Calculations on L12 CuAu₃ with r2SCAN yield a volume of 16.1 Å³/atom. Measurements on it find a volume of 15.76 Å³/atom (diffraction).
Calculations on Li4TcRhSi2 (P-4m2) with r2SCAN yield a volume of 13.3 Å³/atom.
With r2SCAN, we obtain for Ca₄Ti₃GeO₁₂ (P2₁/c, No. 14) a volume of 10.9 Å³/atom.
Calculations on alpha-zirconium nitride chloride with rev-vdW-DF2 yield a volume of 19.8 Å³/atom. As measured, ZrNCl (R-3m) has a volume of 17.29 Å³/atom (diffraction).
Calculations on Pb2AlTaO6 (Fm-3m) with r2SCAN yield a volume of 12.1 Å³/atom.
Calculations on ErZn2Ga2 (I4/mmm) with r2SCAN yield a volume of 17.6 Å³/atom.
With PBEsol, we obtain for Sc₂ZrS₄ (Cmmm, No. 65) a volume of 19.0 Å³/atom.
Calculations on alpha-PbO2-type stannic oxide with r2SCAN+rVV10 yield a volume of 11.8 Å³/atom. As measured, SnO2 (P42/mnm) has a volume of 11.91 Å³/atom (diffraction).
With r2SCAN, we obtain for Pt₅TlSb (P4/mmm, No. 123) a volume of 17.8 Å³/atom.
Calculations on bartelkeite (PbFeGe₃O₇(OH)₂·H₂O) with r2SCAN+U yield a volume of 10.6 Å³/atom.
With HSE06, we obtain for ScSbO₄ (P2/c, No. 13) a volume of 11.6 Å³/atom.
With HSE06+D3, we obtain for Ba₄SbTe₂F₇ (R3m, No. 160) a volume of 22.9 Å³/atom.
With r2SCAN+rVV10, we obtain for Cs3Pb2I3Cl4 (I4/mmm) a volume of 41.4 Å³/atom.
With r2SCAN, we obtain for δ-tantalum oxynitride a volume of 13.1 Å³/atom. As measured, TaON (P21/c) has a volume of 10.66 Å³/atom (diffraction).
With r2SCAN, we obtain for ordered Hf₀.₅Ti₀.₅O₂ (C2/c, No. 15) a volume of 10.5 Å³/atom.
With r2SCAN, we obtain for AgAu₃Bi₂ (R3̄m, No. 166) a volume of 21.6 Å³/atom.